Simulation summary

| Crystal | Symmetry | Case | Functional | Remark | Result | experiment |
|---|---|---|---|---|---|---|
| 2H-Ag | - | - | DFT (PBE) | - | volume 17.9 Å³/atom | volume = 17.81 Å³/atom (diffraction) |
| ZnNiO$_{2}$ | C2/m | - | DFT (PBEsol) | not the ground state | largest spin moment on one atom 1.520 μB | - |
| TiNbO$_{4}$ | P$\bar{4}$m2 | - | SevenNet-0 (machine-learned potential) | - | elastic constant C11 245.9 GPa; elastic constant C12 210.2 GPa; elastic constant C13 65.54 GPa; elastic constant C33 167.3 GPa; elastic constant C44 -25.15 GPa | - |
| WMoO6 | Fm-3m | +2.4% biaxial strain in the (001) plane, other dimensions held | HSE06@PBE | doubtful: the smearing may have much effect on the result | theoretical band gap 1.61 eV | - |
| ordered WS$_{1.25}$Se$_{0.75}$ | P3m1 | (0001) biaxial strain, ε = -1% | GFN1-xTB (tight binding) | - | volume 17.4 Å³/atom | - |
| Co6Ag | P-3m1 | - | PET-OMat-S (machine-learned potential) | - | lowest optical phonon at the zone centre (negative if imaginary) 25.85 cm⁻¹ | - |
| BiMnNi$_{2}$O$_{6}$ | R3 | - | PBE+U | - | energy of formation -1.44 eV/atom | - |
| LiVNbO$_{4}$ | P4$_{3}$22 | - | HSE03 | not the ground state | largest spin moment on one atom 2.038 μB | - |
| Ca3La3Sn2 | Pmmm | -3% biaxial strain in the (001) plane | DFT (PBEsol) | - | density of states within about 0.2 eV of the Fermi level 0.996 states/eV per atom; energy relative to the unstrained cell 16.51 meV/atom; mean in-plane stress, positive in tension -2.881 GPa | - |
| GaVS$_{2}$Se$_{2}$ | Pm | - | DFT (LDA) | doubtful: it includes the strain energy of another functional's geometry | energy of formation -0.61 eV/atom | - |
| ordered Mg$_{0.5}$Zn$_{0.5}$Cl$_{2}$ | P$\bar{4}$m2 | under uniaxial strain of -2% in the [110] direction | rev-vdW-DF2 | - | energy relative to the unstrained cell 0.370 meV/atom; uniaxial stress, positive in tension -0.215 GPa | - |
| LiMnRhO$_{4}$ | Imma | +2% strain along the [100] axis, no transverse cell relaxation | DFT (PBEsol) | - | mean distance to the nearest neighbour 1.936 Å; shortest distance from Mn to its first shell of neighbours 1.898 Å; longest distance from Mn to its first shell of neighbours 1.936 Å | - |
| MnIrB2P2 | P1 | - | DFT (r2SCAN) | doubtful: it includes the strain energy of another functional's geometry | energy of formation -0.04 eV/atom | - |
| Ba3Mn2O7 | I4/mmm | - | PBE+U | - | volume 14.3 Å³/atom | - |
| La$_{2}$TiGaO$_{6}$ | P4/mmm | under 10 GPa | r²SCAN+D3(BJ)-ATM | - | net moment 0.07 μB/atom | - |
| ordered ZrSb$_{1.25}$P$_{0.75}$ | Pm | - | PET-OMat-S (machine-learned potential) | - | energy of formation -0.59 eV/atom | - |
| ordered Si$_{0.25}$Ge$_{1.75}$Mo | Pm | (001) in-plane biaxial strain of +4.5%, no out-of-plane cell relaxation | DFT (r2SCAN) | - | density of states within about 0.4 eV of the Fermi level 0.159 states/eV per atom; energy relative to the unstrained cell 69.17 meV/atom; mean in-plane stress, positive in tension 14.45 GPa | - |
| K$_{2}$PdC$_{2}$ | P$\bar{3}$m1 | - | DFT (r2SCAN) | doubtful | hole mass (harmonic mean over directions) 0.757 m_e | - |
| BaCaCu2Se4 | P4/mmm | - | DFT (PBE) | - | lowest optical phonon at the zone centre (negative if imaginary) 30.40 cm⁻¹ | - |
| ordered Ir$_{2}$Si$_{0.5}$Ge$_{0.5}$ | P$\bar{6}$m2 | - | MACE-MPA-0 (machine-learned potential) | - | volume 14.2 Å³/atom | - |
| Co3Pt2Cu3Al8 | Pmm2 | - | SevenNet-0 (machine-learned potential) | - | volume 13.1 Å³/atom | - |
| K$_{3}$InCl$_{6}$ | Fm$\bar{3}$m | under 3 GPa | DFT (LDA) | - | volume 26.8 Å³/atom | K3InCl6 (P21/c) at ambient pressure: volume = 27.65 Å³/atom (295 K, diffraction) |
| NaScTi$_{2}$O$_{6}$ | I$\bar{4}$2m | - | BLYP | - | mean electron mass 1.27 m_e | - |
| CdCu$_{4}$O$_{5}$ | Cm | - | DFT (PBE) | - | net moment 0.00 μB/atom | - |